Simulation summary

HSE06+D3(BJ) predicts that C<sub>2</sub>H<sub>8</sub>IN (C2/m, no. 12) (at a pressure of 3 GPa) has a calculated smallest direct gap of 5.932 eV. r2SCAN+D3(BJ) predicts that C<sub>12</sub>F<sub>8</sub>N<sub>4</sub>S<sub>2</sub> (C2/m, no. 12) (at a pressure of 1.5 GPa) has a calculated smallest direct gap of 0.583 eV. HSE06+D3 predicts that LaH<sub>2</sub>Br (R-3m, no. 166) ([11-20], [0001] shear strain component = +0.75%) has a calculated smallest direct gap of 3.545 eV, an energy relative to the unstrained cell of 0.007 meV/atom and a shear stress of 0.046 GPa. GW (G0W0@PBE) gives HBr phase III (Cmc2<sub>1</sub>, no. 36) a calculated smallest direct gap of 7.166 eV. HSE06+D3 predicts that gamma-glycine (C2H5NO2) (P31) (at 1 GPa) has a calculated smallest direct gap of 6.967 eV. In experiments on C2H5NO2 (P31) at ambient pressure, the optical gap is 4.86 eV (UV-vis transmission). WC gives Pb<sub>5</sub>BeS<sub>4</sub>Te<sub>2</sub> (P3m1, no. 156) a calculated smallest direct gap of 1.166 eV. HSE12s gives CdAg<sub>2</sub>SiO<sub>4</sub> (I-4, no. 82) a calculated smallest direct gap of 2.506 eV. mBEEF gives AlLaS<sub>3</sub> (R-3c, no. 167) (ε_[1-100] = +3%, uniaxial) (remark: doubtful: the cells may differ in a second way, such as a distortion that only some of them made, so their differences needn't come from the stated change) a calculated smallest direct gap of 1.887 eV. DD-r2SCANH gives C<sub>6</sub>H<sub>8</sub>In<sub>2</sub>O<sub>4</sub> (P-1, no. 2) a calculated smallest direct gap of 5.966 eV. DFT-HSE06 predicts that TlH<sub>2</sub>N (P2<sub>1</sub>/m, no. 11) has a calculated smallest direct gap of 1.869 eV. DFT-HSE06 predicts that AgLuBaS<sub>3</sub> (Cmcm, no. 63) ((001)-plane biaxial strain: -0.5%) has a calculated smallest direct gap of 2.793 eV. PBE0 gives Zn<sub>4</sub>STe<sub>3</sub> (P-43m, no. 215) a calculated smallest direct gap of 2.618 eV. DFT-HSE06 gives Ge<sub>2</sub>SnSiO<sub>8</sub> (Pmmm, no. 47) (ε_[001] = +1%, uniaxial) a calculated smallest direct gap of 3.479 eV. DFT-r2SCAN predicts that titanite-type CaGe<sub>2</sub>O<sub>5</sub> (C2/c, no. 15) ((100)-plane biaxial strain: +1.2%) has a calculated smallest direct gap of 3.127 eV. DFT-HSE06 predicts that C<sub>9</sub>Fe<sub>3</sub>O<sub>9</sub>Te<sub>2</sub> (P-1, no. 2) (at a pressure of 0.5 GPa) has a calculated smallest direct gap of 2.687 eV. mBEEF gives ZnAg<sub>2</sub>GeS<sub>2</sub>Se<sub>2</sub> (Fmm2, no. 42) (constrained to the Ag<sub>2</sub>CdGeS<sub>2</sub>Se<sub>2</sub> lattice) a calculated smallest direct gap of 0.449 eV. DFT-HSE06 predicts that VGaO<sub>4</sub> (P1, no. 1) (constrained to the GaNbO<sub>4</sub> lattice) has a calculated smallest direct gap of 3.000 eV. r2SCAN-L gives In<sub>2</sub>YRbI<sub>6</sub> (R3, no. 146) a calculated smallest direct gap of 2.767 eV. DFT-HSE06 predicts that Ge<sub>4</sub>Se<sub>3</sub>Te (Pm, no. 6) (ε_[010] = -0.8%, uniaxial) has a calculated smallest direct gap of 1.304 eV. PBEsol+D3 predicts that Te<sub>2</sub>Se (R3m, no. 160) ((0001)-plane biaxial strain: +1.2%) has a calculated smallest direct gap of 0.743 eV. revM06 predicts that Bi<sub>2</sub>Na<sub>6</sub>SC<sub>4</sub>O<sub>16</sub> (Fd-3, no. 203) has a calculated smallest direct gap of 0.748 eV. r2SCANh gives C<sub>6</sub>H<sub>5</sub>FN<sub>2</sub> (P-1, no. 2) (at a pressure of 1.5 GPa) a calculated smallest direct gap of 4.403 eV. HSE06+D3(BJ) gives C<sub>10</sub>H<sub>8</sub>BrP<sub>3</sub>O<sub>2</sub> (P2<sub>1</sub>/m, no. 11) a calculated smallest direct gap of 3.224 eV and a hole mass (harmonic mean over directions) of 2.714 m_e. PBE0 predicts that YAgO2 (P63/mmc) has a calculated smallest direct gap of 5.126 eV.